How well do first-principles methods describe NdPO4 (P21/c)?

Bulk modulus
- measured: 127 GPa (polycrystal)
- calculated, vdW-DF2: 112 GPa
- calculated, GGA-PBE: 111 GPa
- calculated, r²SCAN: 126 GPa
- calculated, BLYP: 105 GPa
- calculated, rVV10: 121 GPa
- calculated, PBE0: 122 GPa
- calculated, B3LYP: 116 GPa
- calculated, revTPSS: 119 GPa
- calculated, GGA-PBEsol: 124 GPa
- calculated, r²SCANh: 129 GPa
- calculated, revPBE, Reuss's bound, as under hydrostatic pressure: 94.6 GPa
- calculated, DFT-LDA: 137 GPa
- calculated, optB88-vdW: 123 GPa
- calculated, r²SCAN0: 132 GPa

Formation energy
- measured: -1965 kJ/mol, or -3.394 eV/atom (formation enthalpy, monazite, powder, 298.15 K, high temperature drop solution calorimetry)
- calculated, HSE06+D3: -3.214 eV/atom
- calculated, r²SCAN+D4: -3.308 eV/atom
- calculated, SCAN: -3.297 eV/atom
- calculated, BEEF-vdW: -2.997 eV/atom
- calculated, r²SCAN+rVV10: -3.316 eV/atom
- calculated, r²SCAN+D3: -3.299 eV/atom
- calculated, r²SCAN: -3.257 eV/atom
- calculated, PBE0: -3.155 eV/atom
- calculated, GGA-PBE: -2.958 eV/atom
- calculated, revPBE+D3: -2.945 eV/atom
- calculated, revTPSS: -3.019 eV/atom
- calculated, vdW-DF2: -3.153 eV/atom
- calculated, DFT-LDA: -3.344 eV/atom
- calculated, GGA-PBEsol: -3.061 eV/atom

Shear modulus
- measured: 61 GPa (monazite)
- measured: 63 GPa (polycrystal)
- calculated, GGA-PBEsol: 60.4 GPa
- calculated, r²SCANh: 63.6 GPa
- calculated, AM05: 58 GPa
- calculated, optB88-vdW: 60.3 GPa
- calculated, r²SCAN: 62.2 GPa
- calculated, GGA-PBE: 53.8 GPa
- calculated, revTPSS: 59.8 GPa
- calculated, revPBE+D3: 58.1 GPa
- calculated, HSE: 59.8 GPa
- calculated, PBE0: 60.4 GPa
- calculated, LAK: 59.5 GPa
- calculated, PBE+D3: 58.7 GPa
- calculated, r²SCAN+rVV10: 64.8 GPa
- calculated, DFT-LDA: 66.3 GPa